Experimentally, unstrained NaSi2N3 (Cmc21) has a volume of 10.59 Å³/atom (293 K, diffraction).
Q: What does PBEsol give for NaSi2N3 (Cmc21) (-2.4% [010] uniaxial strain)?
A: The volume is 10.5 Å³/atom.

Task: estimate the PBEsol result for CsCdF2I (Pmmm) (-1% biaxial strain in the (001) plane).
Answer: mean electron mass 0.35 m_e

Task: estimate the LDA result for GaCo (Pm-3m) (cell parameters taken from CoFe).
Answer: density of states within about 0.2 eV of the Fermi level 0.508 states/eV per atom, mean Fermi velocity 3.027 10⁵ m/s and largest spin moment on one atom 0.000 μB

Q: What does PW91 give for CdHgTe2 (P3m1) (remark: doubtful: it includes the strain energy of another functional's geometry)?
A: The energy of formation is -0.30 eV/atom.

Q: What does PBEsol give for GaAl3N4 (P-4m2) (-3.6% biaxial strain in the (110) plane) (remark: without LO-TO splitting)?
A: The top optical phonon is 830 cm-1.

Task: estimate the PBEsol result for a nanosheet of Sn3S2Se4.
Answer: lattice constant a 6.487 Å, mean distance to the nearest neighbour 2.634 Å and height between the outermost atoms 3.203 Å

Q: What does PBEsol give for ZrHfN2 (P4/mmm) ((001) biaxial strain, ε = +2%)?
A: The lattice constant a is 3.264 Å, the lattice constant c is 4.500 Å, the density is 10.31 g/cm³, the mean distance to the nearest neighbour is 2.250 Å, the shortest distance from N to its first shell of neighbours is 2.250 Å and the longest distance from N to its first shell of neighbours is 2.308 Å.

Q: What does HSE06+D3(BJ) give for a nanosheet of GeSSe (remark: doubtful)?
A: The ionization energy is 6.36 eV.

Q: What does PET-OMat-S (machine-learned potential) give for GaSb (R-3m)?
A: The volume is 30.4 Å³/atom.

Q: What does PBE+SOC give for HfTiCN (P3m1)?
A: The density of states within about 0.2 eV of the Fermi level is 0.402 states/eV per atom and the mean Fermi velocity is 3.990 10⁵ m/s.

Q: What does LDA give for Ti2BaKO6 (P4/mmm) ((001) biaxial strain, ε = +0.8%)?
A: The lattice constant a is 3.943 Å, the lattice constant c is 7.826 Å, the density is 5.026 g/cm³, the mean distance to the nearest neighbour is 2.114 Å, the shortest distance from K to its first shell of neighbours is 2.783 Å and the longest distance from K to its first shell of neighbours is 2.788 Å.

Q: What does PBEsol give for TlLi (Fd-3m)?
A: The density of states within about 0.2 eV of the Fermi level is 0.295 states/eV per atom, the mean Fermi velocity is 6.498 10⁵ m/s, the elastic constant C11 is 29.45 GPa, the elastic constant C12 is 34.39 GPa and the elastic constant C44 is 15.56 GPa.

Task: estimate the PBE result for SnInAg2 (P-6m2) (+1.5% [0001] uniaxial strain).
Answer: mean transverse strain -0.533 %

Q: What does PBEsol give for PtSnO2 (R-3m) (on the lattice of PtCoO2) (remark: doubtful)?
A: The resistivity times mean free path, ρλ (along c) is 14.45 10⁻¹⁶ Ω m².

Task: estimate the GLLB-SC result for Al2PAs (P3m1) (-2% [0001] uniaxial strain).
Answer: computed band gap 2.87 eV

As measured, SnO2 (rutile, P42/mnm) has a band gap of 3.7 eV.
Q: What does B3LYP give for SnO2 (P42/nmc)?
A: The computed smallest direct gap is 3.059 eV.